With DFT (PBEsol), we obtain for neutral antisite Ni on the As sublattice (Ni(As)) in orthorhombic CoNiAs (#62) (periodic cell with 24 atoms) a density of electronic states g(E) within roughly 0.4 eV on either side of the Fermi level of 0.823 states/eV per atom, an electron spin polarization in an energy window around EF of -22.31 %, a total spin magnetic moment of the cell of 3.764 μB and a highest spin moment of any atom of 0.870 μB.
With r2SCAN meta-GGA, we obtain for Li substituting for Zn (next to 2 Ag, 2 Ti and 8 Zn) in TiAgZn6 (P4/mmm) (1 in 24) a substitutional energy of -0.10 eV.
Calculations on a C-for-B substitution (C(B)) in tetragonal Mg3BN3 (#123) (substituted fraction x = 1/8) with OFR2 yield a computed widest gap in the density of states around EF of 0.266 eV and a computed E_LUMO − E_HOMO of 0.000 eV.
Calculations on tetragonal Mn2Hg5 (#127) with HSEsol yield a magnetic moment per atom of 1.26 μ_B/atom.
Calculations on a vanadium-for-Au substitution in fluorite-type AuAl2 (substituted fraction x = 1/8) with BEEF-vdW (remark: doubtful: it includes the strain energy of another functional's geometry) yield a substitutional energy of 2.21 eV.
With DFT-LDA, we obtain for monoclinic In2Sb4S8ClF (#8) a mh* (harmonic average over directions) of 0.888 mₑ.
With r2SCAN+D3(BJ)-ATM, we obtain for neutral antisite Si on the Bi sublattice (Si(Bi)) (site 2 of 2) in tetragonal La8SiBi5 (#82) (periodic cell with 28 atoms) a density of electronic states g(E) within roughly 0.4 eV on either side of the Fermi level of 0.869 states/eV per atom.
Calculations on MgO (P63mc) with MACE-MPA-0 (machine-learned potential) yield a volume per atom of 12.2 Å³/atom. As measured, MgO (Fm-3m) has a volume of 9.35 Å³/atom (300 K, diffraction).
Calculations on triclinic ordered GaSe0.375S0.625 (#1) with PBE0 yield a computed widest gap in the density of states around EF of 2.820 eV and a computed E_LUMO − E_HOMO of 2.820 eV.
With optPBE-vdW, we obtain for L21 ScPd2In a density of electronic states g(E) within roughly 0.4 eV on either side of the Fermi level of 0.556 states/eV per atom.
Calculations on a neutral Pt vacancy (V(Pt)) in cubic MgPtNiAl (#216) (32-atom supercell, referenced to the pure elements) with DFT-LDA yield a ΔEf of 1.85 eV.
Calculations on tetragonal HfGaAl (001) (#129) (7.0 Å thin film) with optB88-vdW yield a work function of 4.30 eV.